DFT results

crystal  symmetry  case  functional  remark  result  observed
AlBPSb  Pm  -2% biaxial strain in the (001) plane  PET-OMAD-S (machine-learned potential)  -  strain energy Es 7.676 meV/atom; avg. in-plane stress (+ = tension) -3.281 GPa  -
VYSr2O6  P2_1/c  at 8 GPa  GGA-PBEsol  doubtful  direction-averaged hole mass mh (harmonic mean) 3.793 mₑ  -
Nb2MoSe4Te2  P-6m2  -  TASK  -  DOS within ~0.2 eV of EF 0.721 states/eV per atom  -
C20H8S2  P2_1/c  at 2 GPa  HSE06+D3  -  cell length a 9.404 Å; cell parameter along the b axis 4.068 Å; lattice parameter c 16.94 Å; density 1.780 g/cc; average nearest-neighbor distance 1.246 Å; shortest S–neighbor distance in the first coordination shell 1.753 Å  C20H8S2 (P21/c): a = 9.659, b = 4.373 Å (single crystal, 173 K, single-crystal X-ray diffraction, on the paper's own axes)
ZrTe2  R-3m  -  r2SCAN+D3(BJ)  -  bulk modulus B 25 GPa  -
MgAgCaSr  P-1  -  HSE06  -  theoretical electronic band gap 0.00 eV  -
RhSn2  Cmce  -  r²SCAN  -  mean atomic volume 20.5 Å3/atom  RhSn2 (I4/mcm): volume = 19.37 Å³/atom (diffraction)
Sc2NaAgTe4  Ima2  -  PET-MAD-S 1.6 (machine-learned potential)  without LO-TO splitting  highest phonon wavenumber at q = 0 (without LO–TO splitting) 253 cm-1  -
V2Ta2C3  R3m  -  GGA-PBEsol  -  DOS within ~0.2 eV of EF 0.467 states/eV per atom  -
Cr4W4Ta  I4/mmm  at 9 GPa  PET-MAD-S 1.6 (machine-learned potential)  -  mean atomic volume 13.7 Å3/atom  -
CoAl2Ga2  C2/m  -  r²SCAN  -  theoretical electronic band gap 0.00 eV  -
FeI3  R-3  -  LDA  doubtful: the smearing may have much effect on the result  largest local spin magnetic moment μ_spin 3.381 μB  -
Li2YbErF8  I-4  -  r²SCAN  4f levels left out  theoretical electronic band gap 3.04 eV  -
BaCaSnO4  Cmc21  on the lattice of BaSrSnO4  GW (G0W0 from HSE06)  -  theoretical minimum direct energy gap 4.932 eV  -
Ir2CdGa  Fm-3m  -  LDA  -  theoretical electronic band gap 0.00 eV  -
AgAuHf  I4mm  -  GGA-PBEsol  without LO-TO splitting  highest phonon wavenumber at q = 0 (without LO–TO splitting) 170 cm-1  -
SrLaCu2Al12  I4/mmm  -  GAM  -  DOS within ~0.4 eV of EF 0.332 states/eV per atom  -
Ge-I  -  -  Tersoff (force field)  -  Voigt–Reuss–Hill shear modulus 57.92 GPa; E_Hill 138.5 GPa; single-crystal elastic constant C11 138.3 GPa; single-crystal elastic constant C12 44.65 GPa; single-crystal elastic constant C44 66.79 GPa; νH 0.196  shear modulus = 54.5 GPa (isotropic aggregate from single-crystal elastic constants), Young's modulus = 132 GPa, C11 = 124 GPa (diamond, 298 K, ultrasound), C12 = 47.9 GPa (single crystal, 293 K, ultrasonic), C44 = 67.1 GPa (at room temperature, by ultrasonic waves, on a single crystal), Poisson's ratio = 0.26 (diamond, 300 K)
AgScCa2S4  P2/m  +2.4% uniaxial strain along [100], other dimensions held  r²SCAN  -  theoretical electronic band gap 0.78 eV  -
GaNaTe2  P-4m2  -  GGA-PBEsol  -  median optical transition energy 4.044 eV  -
CuErGe  P6_3/mmc  -  PET-OMat-S (machine-learned potential)  -  Voigt–Reuss–Hill shear modulus 59.73 GPa; E_Hill 147.3 GPa; single-crystal elastic constant C11 198.5 GPa; single-crystal elastic constant C12 60.81 GPa; single-crystal elastic constant C13 57.11 GPa; single-crystal elastic constant C33 112.7 GPa  -
Heusler-type Mn3Si  -  -  v2-sregTM  -  DOS within ~0.2 eV of EF 0.555 states/eV per atom; mean carrier speed at the Fermi energy 2.452 10⁵ m/s; spin polarization near the Fermi level -60.28 %; largest local spin magnetic moment μ_spin 1.468 μB  ordered moment = 0.19 μB (D0_3, for Mn, 4.2 K, B/D sites)
MgCuAgZn6  Cm  -  SevenNet-l3i5 (machine-learned potential)  -  mean atomic volume 15.3 Å3/atom  -
monoclinic InSe  -  -  r2SCAN+D3(BJ)  -  Voigt–Reuss–Hill shear modulus 17.50 GPa; E_Hill 43.65 GPa; ΔE relative to P63/mmc 17.87 meV/atom; νH 0.247  -
K6H4ClF  C2/m  -  HSE06  -  mean atomic volume 23.9 Å3/atom  -
InMn2Ta  P4/mmm  -  r²SCAN  -  DOS within ~0.2 eV of EF 0.430 states/eV per atom; mean carrier speed at the Fermi energy 4.885 10⁵ m/s; spin polarization near the Fermi level -23.87 %; largest local spin magnetic moment μ_spin 3.368 μB  -
TaTi4C5  I4/m  -  BEEF-vdW  -  mean atomic volume 10.4 Å3/atom  -
Al2Pd  Fm-3m  at 8 GPa  r²SCAN  -  DOS within ~0.2 eV of EF 0.354 states/eV per atom; mean carrier speed at the Fermi energy 11.26 10⁵ m/s  -
Pd2PtMn3  P4/mmm  -  PBEsol+DMFT  not the ground state  maximum long-time d-shell magnetic moment in the paramagnetic phase 3.939 μB; largest instantaneous d-shell moment m_inst 4.033 μB  -
PdNa2Cl6  R-3  -  optB88-vdW  -  mean atomic volume 22.9 Å3/atom  -
Cu2TlCsBr4  I222  -  SOGGA  -  direction-averaged hole mass mh (harmonic mean) 2.324 mₑ  -
CoRuCaO6  P-31m  -  BEEF-vdW  -  magnetization M 0.20 Bohr magnetons per atom  -